First-principles data

r2SCAN meta-GGA predicts that tetragonal V₅B₂Si [I4/mcm, no. 140] ([110] axis strained uniaxially by -2%) has a volume of 10.9 Å³/atom. As measured, unstrained V5B2Si (I4/mcm) has a volume of 11.38 Å³/atom (diffraction).